Calculated properties

- Ti5C3Si2 (C2/m, monoclinic), at 3 gigapascals: r2SCAN meta-GGA volume 12.2 Å³/atom
- ordered GaTe0.5Se0.5 (R3m, rhombohedral), (0001) biaxial strain, ε = -2%: SevenNet-0+D3(BJ) (machine-learned potential) (remark: without LO-TO splitting) highest zone-center phonon frequency 284 cm-1
- Ti2Si3C5 (P3m1, trigonal), at 8 gigapascals: r2SCAN meta-GGA volume 11.0 Å³/atom
- GeSi4 (R-3m): TPSS (remark: doubtful: it includes the strain energy of another functional's geometry) formation energy 0.02 eV/atom
- MgZn5O6 (Cm), +1.6% biaxial strain in the (001) plane: vdW-DF-cx mean electron effective mass 0.19 m_e
- Co2Ir2NiCu3 (P1, triclinic), (001) biaxial strain, ε = +0.8%: DFT (PBE) volume 12.5 Å³/atom
- CdHgSe2 (P-4m2), -0.5% biaxial strain in the (001) plane: DFT (PBE) strain normal to the (001) plane 0.721 %
- CoPd (R-3m), -0.75% biaxial strain in the (10-10) plane: DFT (PBEsol) lattice constant a 2.655 Å, lattice constant c 12.58 Å, density 10.80 g/cm³, mean distance to the nearest neighbour 2.594 Å, shortest distance from Co to its first shell of neighbours 2.594 Å, longest distance from Co to its first shell of neighbours 2.655 Å
- Cu2Ga2SeSTe2, two-dimensional structure: DFT (PBE) mean distance to the nearest neighbour 2.435 Å, height between the outermost atoms 3.623 Å, lattice constant a 3.894 Å, lattice constant b 7.187 Å, mean distance from the Cu site to its 4 nearest neighbours 2.371 Å
- RbHgF3 (Pm-3m, cubic): HSE06@PBE calculated smallest direct gap 4.956 eV
- SrMnBi2 (I-4m2, tetragonal), uniaxial [110] strain of +2.25%, laterally clamped: r2SCAN meta-GGA largest spin moment on one atom 4.112 μB; vs measured: unstrained SrMnBi2 (I4/mmm): ordered moment = 3.75 μB (single crystal, for Mn, 10 K, single-crystal neutron diffraction)
- AuCuIn (Cmcm, orthorhombic), (001) biaxial strain, ε = +1%: DFT (PBE) longest distance from Cu to its first shell of neighbours 2.840 Å, strain normal to the (001) plane -1.079 %
- TiNb7N8 (Pmmm): PET-OMAD-S (machine-learned potential) bulk modulus 321 GPa
- Ta2NbC3 (P-6m2, hexagonal): r2SCAN meta-GGA volume 13.1 Å³/atom
- YAlN2 (R-3m, rhombohedral): DFT (PBE) elastic constant C13 86.63 GPa, elastic constant C33 403.6 GPa, elastic constant C44 97.97 GPa
- AuAgCu2In2 (P-6m2, hexagonal): DFT (PBE) volume 18.1 Å³/atom
- Al2NP (R3m, rhombohedral): PET-OMat-S (machine-learned potential) (remark: without LO-TO splitting) highest zone-center phonon frequency 633 cm-1
- Fe2Co3PtNi2 (Pmmm), -3% biaxial strain in the (001) plane: DFT (PBEsol) volume 11.0 Å³/atom
- Bi3NiO6 (P31c): PBE+U volume 16.4 Å³/atom
- ordered InP0.8Sb0.2 (I-4, tetragonal): MACE-MPA-0 (machine-learned potential) shear modulus (Hill average) 25.32 GPa, Young's modulus (Hill average) 66.81 GPa, elastic constant C11 89.42 GPa, elastic constant C12 43.99 GPa, elastic constant C13 51.08 GPa, elastic constant C33 82.75 GPa
- Ti2FePt3 (R-3m, rhombohedral): DFT (PBEsol) (remark: doubtful) density 13.36 g/cm³, mean distance to the nearest neighbour 2.607 Å, lattice constant a 5.190 Å, lattice constant c 11.78 Å, mean distance from the Ti site to its 16 nearest neighbours 3.002 Å
- CaGa4O7 (C2/c, monoclinic), (001) biaxial strain, ε = -2%: DFT (PBE) calculated smallest direct gap 2.651 eV
- ordered Sn0.5Si0.5O2 (Cmmm, orthorhombic): SevenNet-l3i5 (machine-learned potential) volume 10.1 Å³/atom
- zinc sulphide (ZnS) (F-43m, cubic), lattice fixed to that of ZnSe: DFT (PBEsol) (remark: without LO-TO splitting) highest zone-center phonon frequency 208 cm-1; vs measured: unstrained ZnS (F-43m): highest zone-centre phonon = 277 cm⁻¹ (Raman scattering at room temperature)
- CsKHCl (P4mm): SevenNet-l3i5 (machine-learned potential) bulk modulus 16 GPa
- W4Cr2CN (P-3m1, trigonal): TPSS (remark: doubtful: it includes the strain energy of another functional's geometry) formation energy 0.28 eV/atom
- Pt5Rh3 (I4/mmm, tetragonal), (001) biaxial strain, ε∥ = +1%, ε⊥ = 0: DFT (PBEsol) calculated band gap 0.00 eV
- In4PAsSb2 (R3m), -1% biaxial strain in the (0001) plane: DFT (PBE) (remark: doubtful) density of states within about 0.2 eV of the Fermi level 0.048 states/eV per atom
- PbZn2PAs (P4mm, tetragonal): DFT-LDA (remark: doubtful: it includes the strain energy of another functional's geometry) formation energy 0.06 eV/atom
- tetragonal perovskite BTO, (100) biaxial strain, ε = -1.5%: DFT (PBEsol) lattice constant c 4.000 Å, density 6.194 g/cm³, mean distance to the nearest neighbour 2.087 Å, shortest distance from Ti to its first shell of neighbours 1.857 Å, longest distance from Ti to its first shell of neighbours 2.142 Å, strain normal to the (100) plane 1.054 %; vs measured: unstrained BaTiO3 (P4mm): density = 6.017 g/cm³ (theoretical (fully dense) density); unstrained BaTiO3 (tetragonal perovskite, P4mm): a = 3.99, c = 4.04 Å
- Mo3SnS8 (Imm2), +1.5% biaxial strain in the (010) plane: PBE+D3(BJ) lattice constant a 3.275 Å, lattice constant b 23.66 Å, lattice constant c 5.884 Å, density 4.830 g/cm³, mean distance to the nearest neighbour 2.434 Å, shortest distance from S to its first shell of neighbours 2.406 Å
- Ga6Al2TeSe7 (P3m1, trigonal): PBE+D3(BJ) volume 25.2 Å³/atom